Simulation summary

compound; symmetry; system; method; remark; net magnetic moment [μB/atom]; experiment
RhCo₆Pt; P4/mmm, tetragonal; -1.5% biaxial strain in the (100) plane; r2SCAN; -; 1.62; -
MnFeCo₄Ga₂; R3̄m, rhombohedral; R-3m order with 50% unlike pairs; r2SCAN+rVV10; -; 1.26; -
AgMnAuAsTe₄; I4̄, tetragonal; -; LDA; -; 0.50; -
MnFe₃Ni₁₂; P4/mmm, tetragonal; -; HISS; -; 1.47; -
NaGdRuH₆; F4̄3m, cubic; -; PBEsol; -; 0.78; -
Co3PdMn2; Amm2; -; PBEsol; doubtful; 0.06; -
V₂SnO₆; P3̄1m, trigonal; spins ferromagnetic; HSE06; -; 0.22; -
VPt₃; P6₃/mmc, hexagonal; -; r2SCAN+SOC; -; 0.27; VPt3 (Pm-3m): saturation moment per atom 0.025 μB (4.2 K, high-field magnetization to 150 kOe)
RuFe2ZnC; P4/mmm; -; mBEEF; -; 0.85; -
CrRhPd₆; P4/mmm, tetragonal; -; PBEsol; "not the ground state; doubtful"; 0.17; -
Co₃Ru; P6̄m2, hexagonal; -; BEEF-vdW; -; 1.10; -
wolframite-type NiMoO4; P2/c; at 20 GPa; mTASK; -; 0.33; -
CuPbMg₂O₄; Pmm2, orthorhombic; -; HSE06; -; 0.12; -
ordered Co₂Ge₀.₅Si₀.₅; P4/mmm, tetragonal; on the lattice of Pt4GeSi; r2SCAN; doubtful; 0.92; -
FeCo2Pd; P3m1; -; LDA; -; 1.54; -
FePt₃Ni₂; P1̄, triclinic; C2/m order; LDA; -; 0.87; -
URhAl; P6̄2m, hexagonal; -; LDA+SOC; -; 0.39; net moment 0.35 μB/atom (at 2 K, by magnetometry, on a single crystal)
Lu₂MnIr₄As₃; P4̄m2, tetragonal; on the lattice of La2MnIr4As3; r2SCAN; -; 0.35; -
Sr3Sc2Cr2As2O5; I4/mmm; on the lattice of Ba3Sc2Cr2As2O5; r2SCAN; -; 0.00; -
ScFeC₂; Amm2, orthorhombic; +1.6% biaxial strain in the (001) plane; r2SCAN; -; 0.40; -
CsUTiTe₅; Pmma, orthorhombic; -; HSEsol; -; 0.33; -
WV₂S₄Se₂; P3m1, trigonal; -; rev-vdW-DF2; -; 0.16; -
Mn₂IrCo₂PdAl₂; Imma, orthorhombic; -; PBEsol; -; 1.13; -
K2MnFCl4; P4/mmm; -; r2SCAN; -; 0.50; -